Calculated properties

2D layered Cs$_3$Sb$_2$I$_9$ by PBE (remark: without LO-TO splitting) => highest-frequency Γ mode without LO–TO splitting 158 1/cm; vs measured: highest zone-centre phonon 166.3 cm⁻¹ (layered polymorph, powder, 300 K, Raman spectroscopy)
wurtzite MgTe (P6$_3$mc), (11$\bar{2}$0) in-plane biaxial strain of +1% by PBEsol (remark: without LO-TO splitting) => highest-frequency Γ mode without LO–TO splitting 259 1/cm
MgSbF5 (P21/c), -0.8% biaxial strain in the (010) plane by HSE06@PBE => calculated lowest direct bandgap 5.500 eV
lonsdaleite Si, (0001) in-plane biaxial strain of +4.5% by GW (G0W0 from LDA) => calculated lowest direct bandgap 0.709 eV; vs measured: unstrained Si (Fd-3m): smallest direct gap 3.4 eV (298 K, at Γ)
zincblende Si$_{0.5}$Sn$_{0.5}$, uniaxial strain ∥ [111]: -1% by rSCAN => calculated lowest direct bandgap 0.933 eV
Sc$_2$YAlN$_4$ (Cm) by PBEsol => m$_h$* (harmonic average over directions) 0.468 m0, shear modulus (VRH average) 122.2 GPa, E$_{Hill}$ 300.0 GPa
Mo2GaC MAX phase (P63/mmc), -2.4% uniaxial strain along [1-100] by r2SCAN => D(E) averaged from about 0.2 eV below to about 0.2 eV above E$_F$ 0.510 states/eV per atom
cubic K$_2$SnCl$_6$ (Fm$\bar{3}$m) by r2SCAN (remark: doubtful) => m$_h$* (harmonic average over directions) 1.489 m0
ordered Na$_{0.5}$Li$_{0.5}$TaO$_3$ (R32) by PBEsol (remark: doubtful) => conduction-band effective mass 0.59 m0
ordered W$_{0.75}$Mo$_{0.25}$Se$_2$ (P$\bar{6}$m2), (0001) in-plane biaxial strain of -3% by GFN1-xTB (tight binding) => conduction-band effective mass 0.61 m0
Hf$_3$S$_5$Se, freestanding sheet, biaxially strained in plane by -0.75% by PET-OMAD-S+D3(BJ) (machine-learned potential) => softest optical mode frequency at q = 0 (negative if unstable) 47.94 1/cm
cubic BAs (F-43m) by PBEsol => volume 13.6 Å³ per atom; vs measured: volume 13.63 Å³/atom (diffraction)
alpha-Fe by PBEsol => volume 11.0 Å³ per atom; vs measured: volume 11.64 Å³/atom (10 K, diffraction)
Cs2LiVS4 (Fddd), -1.2% uniaxial strain along [010] by PBEsol => m$_h$* (harmonic average over directions) 2.016 m0, E(ε) − E(0) 0.256 meV/atom, longitudinal stress in uniaxial tension (+) or compression (−) -0.187 GPa
WS2 (P63/mmc), +3% biaxial strain in the (0001) plane, other dimensions held by GW (G0W0 from LDA) => calculated energy band gap 1.16 eV; vs measured: unstrained WS2 (P63/mmc): band gap 1.4 eV (indirect, bulk)
ordered Cd$_{0.5}$Zn$_{0.5}$Te (P$\bar{4}$m2), (110) in-plane biaxial strain of +1.2% by PBEsol => calculated energy band gap 0.74 eV
GaBSb2 (P3m1) by PBE => D(E) averaged from about 0.2 eV below to about 0.2 eV above E$_F$ 0.095 states/eV per atom
AuSn$_4$ (Ccce) by LDA => volume 24.2 Å³ per atom; vs measured: AuSn4 (Aea2): volume 24.84 Å³/atom (diffraction)
MgSnGe$_2$O$_7$ (C2) by r2SCAN => mean distance d$_{avg}$ of the 4 nearest atoms from the Mg site 2.065 angstrom
ordered Hf$_{0.5}$Ti$_{0.5}$O$_2$ (C2/m) by HSE06 => calculated lowest direct bandgap 4.524 eV
Au3Cu3In2Sn (P3m1) by PBE => D(E) averaged from about 0.2 eV below to about 0.2 eV above E$_F$ 0.360 states/eV per atom
MnFePdNi$_9$ (Amm2) by LDA (remark: doubtful: it includes the strain energy of another functional's geometry) => formation energy 0.00 eV atom⁻¹
HgZnO2 (P3m1) by MACE-MPA-0 (machine-learned potential) => volume 15.1 Å³ per atom
CaCdF$_4$ (P4/nmm) by LDA => m$_h$* (harmonic average over directions) 1.189 m0